{"formula": "Pt18AlSiB15P", "sg": "Cm", "case": "no spin", "xc": "DFT-r2SCAN", "mass density [g/cm^3]": 13.83, "energy of cohesion [eV/atom]": 5.98, "density of states at the Fermi energy [per eV per atom]": 0.186}
{"formula": "Sc3Se2S", "sg": "Immm, no. 71", "xc": "r2SCAN+rVV10", "bulk modulus B [GPa]": 93}
{"formula": "RbLi2PS4", "sg": "I-42m, no. 121", "xc": "r2SCAN+rVV10", "mass density [g/cm^3]": 2.43, "E_compound − E_competing phases [meV atom⁻¹]": 7, "energy of cohesion [eV/atom]": 3.61}
{"formula": "Ti2Nb2C3N", "sg": "R-3m, no. 166", "case": "(01-18) facet", "xc": "the study of adsorption in HSE06+D4 (starting from r2SCAN's structures)", "HSE06+D4 adsorption energy of chlorine [eV]": -1.31}
{"formula": "NiPtSi2", "sg": "P21/m", "case": "(11-1) surface", "xc": "DFT-r2SCAN", "E_ads(F) from r2SCAN [eV]": -1.385}
{"formula": "InGa3O6", "sg": "Cm, no. 8", "measured": "(In0.25Ga0.75)2O3 (alloy): band gap 4.55 eV (PLD film); In0.5Ga1.5O3 (alloy, monoclinic beta-Ga2O3 type (dominant), C2/m): band gap 4.55 eV (film)", "xc": "B3LYP", "computed smallest direct gap [eV]": 3.69, "computed electronic band gap E_g with SOC included [eV]": 3.50, "mass density [g/cm^3]": 5.72, "E_compound − E_competing phases [meV atom⁻¹]": 93}
{"formula": "RbBa8Ag7Te8F8", "sg": "I-4m2, no. 119", "case": "no spin", "xc": "r2SCAN+rVV10", "mass density [g/cm^3]": 6.31, "energy of cohesion [eV/atom]": 4.31}
{"formula": "La6Co2Ag", "sg": "Immm, no. 71", "case": "(110) facet, no spin", "xc": "DFT-r2SCAN", "γ_surf [J/m2]": 0.7}
{"formula": "Cu2ZnSnTeSe3", "sg": "Cm, no. 8", "xc": "HSE06+D3", "ΔE_f [eV/atom]": -0.4}
{"formula": "NdIr2Al2", "sg": "P4/nmm, no. 129", "case": "(001) facet", "xc": "learned potential, on a structure that it relaxed and DFT didn't", "hydrogen adsorption energy predicted by a machine-learning interatomic potential on a structure optimised by the potential rather than by DFT [eV]": -0.77}
{"formula": "CaMgSb", "sg": "I4/mmm, no. 139", "xc": "r2SCAN+rVV10", "mass density [g/cm^3]": 3.90, "E_compound − E_competing phases [meV atom⁻¹]": 14, "energy of cohesion [eV/atom]": 3.15, "density of states at the Fermi energy [per eV per atom]": 0.21}
{"formula": "Ag2CuGeSe4", "sg": "I-42m, no. 121", "case": "(110) facet", "xc": "r2SCAN+rVV10", "work function [eV]": 5.9}
{"formula": "β-lithium metatitanate", "sg": "C2/c, no. 15", "measured": "density 3.42 g/cm³", "xc": "DFT-HSE06", "computed smallest direct gap [eV]": 5.04, "mass density [g/cm^3]": 3.46, "E_compound − E_competing phases [meV atom⁻¹]": -49}
{"formula": "Mn2Ni5Si", "sg": "P4/mmm", "xc": "DFT-r2SCAN", "ΔE_f [eV/atom]": -0.3}
{"formula": "bismuth tungstate", "sg": "C2/m, no. 12", "xc": "a fit to the RPA's screening (on r2SCAN's bands)", "screening parameter μ [Å⁻¹]": 1.34}
{"formula": "MgHg3S4", "sg": "I-42m, no. 121", "case": "neutral sulfur-site vacancy, S-rich", "xc": "r2SCAN+rVV10", "energy of formation [eV]": 1.8}
{"formula": "LiRh2Zn3", "sg": "Cmmm, no. 65", "case": "(010) facet", "xc": "the study of adsorption in the RPA (on RPBE's orbitals and structures)", "RPA energy of CO bound to a single surface atom minus that at its lowest-energy other site [eV]": -0.25, "random-phase approximation (RPA) energy of atop-bound H minus that at its lowest-energy alternative site [eV]": 0.39}
{"formula": "Ti4TaGe3", "sg": "I4/mcm, no. 140", "case": "(111) facet", "xc": "DFT-r2SCAN", "work function [eV]": 4.2}
{"formula": "Ga2SiSe", "sg": "I-42d, no. 122", "case": "interstitial phosphorus", "xc": "r2SCAN, against HSE06's band edges", "depth of the donor charge transition level from the CBM [eV]": 0.92, "acceptor level position above E_v [eV]": 0.87, "energy separation between the deepest defect level and the nearest band edge [eV]": 0.87}
{"formula": "Bi2Fe4O9", "sg": "Pbam, no. 55", "measured": "bulk modulus 74 GPa (X-ray diffraction in a diamond anvil cell)", "xc": "DFT-r2SCAN", "bulk modulus B [GPa]": 89}
{"formula": "PdInSb", "sg": "F-43m, no. 216", "xc": "DFT-r2SCAN", "net magnetic moment μ [Bohr magnetons per atom]": 0.0}
{"formula": "Rh2Be2Zn", "sg": "I4/mmm, no. 139", "xc": "DFT-r2SCAN", "mean atomic volume [Å^3/atom]": 11}
{"formula": "Ca2Ir3O8", "sg": "C2/m, no. 12", "xc": "DFT-r2SCAN", "mass density [g/cm^3]": 7.71, "E_compound − E_competing phases [meV atom⁻¹]": 55, "energy of cohesion [eV/atom]": 5.34}
{"formula": "NiGaAlO4", "sg": "P4122, no. 91", "xc": "DFT-r2SCAN", "bulk modulus B [GPa]": 221}